DFT results

Task: estimate the r2SCAN meta-GGA result for MoN (space group Cmce, No. 64).
Answer: E_f -0.52 eV per atom
As measured, MoN (phase not stated) has a formation enthalpy of -0.363 eV/atom.

Task: estimate the r2SCAN meta-GGA result for Pd9Te8 (space group Fm-3m).
Answer: E_f -0.28 eV per atom

Q: What does r2SCAN meta-GGA give for Li10Lu10O19 (space group P2_1/m, No. 11)?
A: The E_f is -3.08 eV per atom.

Q: What does r2SCAN meta-GGA give for Ni4Pt4Cu6Sb5 (space group I-4, No. 82)?
A: The E_f is -0.10 eV per atom.

Task: estimate the r2SCAN meta-GGA result for AgInZrSe2S2 (space group Imma).
Answer: E_f -0.99 eV per atom

Q: What does HSE06 hybrid DFT give for C53O (space group R3m)?
A: The E_f is 0.18 eV per atom.

Task: estimate the r2SCAN+U result for LiCaMg4Cr4Si5O20(AsO4) (space group I-4c2, No. 120).
Answer: E_f -2.79 eV per atom

Task: estimate the r2SCAN meta-GGA result for Sr4CaO5 (space group P6_3/mmc, No. 194).
Answer: E_f -2.98 eV per atom

Task: estimate the r2SCAN meta-GGA result for Ni6Pt10B (space group I4/mmm, No. 139).
Answer: E_f -0.08 eV per atom

Q: What does vdW-DF-cx give for Bi2SeS3 (space group Cmc2_1, No. 36)?
A: The E_f is -0.33 eV per atom.

Q: What does r2SCAN+rVV10 give for SiB6CP6 (space group R3m, No. 160)?
A: The E_f is -0.42 eV per atom.

Task: estimate the r2SCAN meta-GGA result for Sr2CoMnSi2O10 (space group P21/c).
Answer: E_f -2.56 eV per atom

Task: estimate the r2SCAN meta-GGA result for ZnGa2GeAsP3 (space group Cmc2_1, No. 36).
Answer: E_f -0.38 eV per atom

Task: estimate the r2SCAN meta-GGA result for MnCo2 (space group P-3m1, No. 164).
Answer: E_f -0.04 eV per atom

Task: estimate the r2SCAN+rVV10 result for ScInHfSe4 (space group P21/m).
Answer: E_f -1.42 eV per atom

Q: What does r2SCAN meta-GGA give for NaCl-type RuH?
A: The E_f is 0.14 eV per atom.

Q: What does r2SCAN+rVV10 give for Cs2LiAlAs2 (space group Pmmn, No. 59)?
A: The E_f is -0.65 eV per atom.

Q: What does HSE06 hybrid DFT give for MgMnO3 (space group C2/m, No. 12)?
A: The E_f is -2.08 eV per atom.

Task: estimate the DFT (PBEsol) result for Rh3In5SiTe (space group Fmm2, No. 42).
Answer: E_f -0.38 eV per atom

Task: estimate the r2SCAN meta-GGA result for CuSb(PO4)2 (space group C2/m, No. 12).
Answer: E_f -1.84 eV per atom

Task: estimate the r2SCAN meta-GGA result for La2BiInO7 (space group P4_122, No. 91).
Answer: E_f -2.51 eV per atom

Q: What does r2SCAN meta-GGA give for TiTa2CN2 (space group P6_3mc, No. 186)?
A: The E_f is -1.31 eV per atom.

Q: What does r2SCAN meta-GGA give for Hf2GeSeS4 (space group R3m, No. 160)?
A: The E_f is -1.40 eV per atom.

Q: What does r2SCAN meta-GGA give for Ag4Hg4V3O12(AsO4) (space group C2, No. 5)?
A: The E_f is -1.30 eV per atom.

Task: estimate the r2SCAN meta-GGA result for InAl3Sb4 (space group Pmc2_1, No. 26).
Answer: E_f -0.25 eV per atom

Q: What does rev-vdW-DF2 give for GeS2 (space group P4_2/nmc, No. 137)?
A: The E_f is -0.32 eV per atom.
In experiments on GeS2 (P21/c), the formation enthalpy is -125 kJ/mol (at 298 K, by fluorine bomb calorimetry).

Q: What does r2SCAN meta-GGA give for Lu3Mg2Ga2TaO12 (space group I4_1/a, No. 88)?
A: The E_f is -3.10 eV per atom.

Q: What does DFT (PBEsol) give for SrSeO4 (space group Ia-3d, No. 230)?
A: The E_f is -1.66 eV per atom.
As measured, SrSeO4 (P21/c) has a formation enthalpy of -1143 kJ/mol (298 K).

Q: What does r2SCAN meta-GGA give for YbSiO3 (space group C2/c)?
A: The E_f is -3.17 eV per atom.

Task: estimate the HSE06+D3 result for LuAlTe3 (space group Pnnm, No. 58).
Answer: E_f -1.00 eV per atom

Task: estimate the r2SCAN meta-GGA result for ScHf (space group P-6m2, No. 187).
Answer: E_f 0.04 eV per atom

Q: What does r2SCAN+rVV10 give for CsAcTe2 (space group P6_3/mmc, No. 194)?
A: The E_f is -1.78 eV per atom.